Simulation summary

Calculations on C24H12 (P21/c) (at p = 1 GPa) with r2SCAN+D3(BJ) (remark: without LO-TO splitting) yield a highest optical phonon frequency at Γ of 3219 cm⁻¹.
With PET-OMat-S (machine-learned potential), we obtain for V4TaC5 (I4/m) (remark: without LO-TO splitting) a highest optical phonon frequency at Γ of 727 cm⁻¹.
With DFT (LDA), we obtain for Si2H2Cl4 (P21/c) (remark: doubtful: it includes the strain energy of another functional's geometry) a formation enthalpy of -0.9 eV atom⁻¹.
Calculations on ordered SnSe0.25S0.75 (Pm) (-3.6% (010) biaxial strain) with DFT-HSE06 yield a mean atomic volume of 24 Å3/atom.
Calculations on Kr (Fm-3m) (at p = 1 GPa) with HSE06+BSE yield a ground-state direct-exciton binding energy of 1.443 eV, a lowest optically allowed excitonic transition energy of 7.312 eV and a refractive index at 589 nm including excitonic effects of 1.577. Experiment gives Kr (fcc, Fm-3m) at ambient pressure an exciton binding energy of 1.53 eV (Wannier series Rydberg, fitted for n >= 2). Experiment gives Kr (solid, Fm-3m) at ambient pressure a refractive index of 1.346 (at 546.1 nm, solid at the triple point).
With DFT-PBEsol, we obtain for Sr2ZrNbO6 (C2/m) a B0 of 167 GPa.
With DFT-PBEsol, we obtain for Z phase (NbCrN) (-0.8% (100) biaxial strain) an average DOS within approximately ±0.2 eV of the Fermi level of 0.382 states/eV per atom, a strain energy Es of 2.493 meV per atom and a mean in-plane normal stress in the tension-positive convention of -4.479 GPa.
Calculations on Nb2TiTa2C5 (R3m) (at p = 2 GPa) with rSCAN yield a theoretical VBM–CBM gap of 0.0 eV.
Calculations on MgTaRu2 (Fm-3m) with DFT-r2SCAN yield a reflectivity at 589 nm of 50.62 %, a RI at 589 nm of 4.007, an extinction coefficient k at 589 nm of 2.718, a RI at 193 nm of 1.276 and an extinction coefficient k at 193 nm of 2.631.
Calculations on β-CuCNS (R3m) with DFT-HSE06 yield a theoretical smallest valence-to-conduction band gap at the same k-point of 3.672 eV. Experimentally, CuCNS (rhombohedral beta-CuCNS, R3m) has a smallest direct gap of 3.84 eV (film, UV-vis absorption).
With PET-OMAD-S (machine-learned potential), we obtain for Ag2InGaSe4 (I-4) a mean atomic volume of 27 Å3/atom.
Calculations on Ir6Al5Si (Cmmm) (at the lattice parameters of Co6Al5Si) with DFT-HSE06 yield a theoretical VBM–CBM gap of 0.0 eV.
Calculations on NpPd2Si2 (I4/mmm) (+2.4% (110) biaxial strain) with DFT-r2SCAN (remark: not the ground state) yield an average DOS within approximately ±0.2 eV of the Fermi level of 0.705 states/eV per atom, a spin polarisation near the Fermi level of 17.33 %, a strain energy Es of 11.94 meV per atom and a mean in-plane normal stress in the tension-positive convention of 4.271 GPa.
With r2SCAN+D3(BJ), we obtain for CAsF5N2OS2 (P21/c) a mean atomic volume of 14 Å3/atom. Experiment gives CAsF5N2OS2 (P21/c) a volume of 14.87 Å³/atom (diffraction).
With PET-MAD-S 1.6+D3(BJ) (machine-learned potential), we obtain for Hf2TiS4Se2 (P3m1) a mean atomic volume of 22 Å3/atom.
With DFT-PBEsol, we obtain for Ni2AuZn (I4/mmm) (-0.75% (001) biaxial strain) (remark: doubtful: the average over energy may be far from the value at the Fermi level itself, and can even change the other way) an average DOS within approximately ±0.2 eV of the Fermi level of 0.886 states/eV per atom.